PBEsol run on MgMnRu₄Ga₂ (space group P4/mmm) finished: cell volume per atom = 13.4 A^3/atom
PBEsol run on Hf₂Al₂NbN₅ (space group R3̄m) finished: cell volume per atom = 10.1 A^3/atom
PET-MAD-S 1.6 (machine-learned potential) run on MgCdTe₂ (space group Amm2) finished: cell volume per atom = 34.8 A^3/atom
BEEF-vdW run on La₃SnN₂ (space group I4/mmm), external pressure of 1 GPa finished: cell volume per atom = 24.6 A^3/atom
r2SCAN run on Rb₃RhO₄ (space group I4/mmm), -2% [100] uniaxial strain finished: cell volume per atom = 19.5 A^3/atom
PBEsol run on FePd₂PtNi₄ (space group P2/m) (remark: doubtful: it relaxed to a cell whose proportions differ from the given one's by over 8%) finished: cell volume per atom = 12.3 A^3/atom
HSE06 run on SrCu₂GeSb₂ (space group P3̄m1) finished: cell volume per atom = 23.0 A^3/atom
MACE-MPA-0 (machine-learned potential) run on AgCd₂GaS₄ (space group Pmn2₁), -4.5% (001) biaxial strain finished: cell volume per atom = 23.0 A^3/atom [measured: unstrained AgCd2GaS4 (Pmn21): volume = 23.30 Å³/atom (293 K, diffraction)]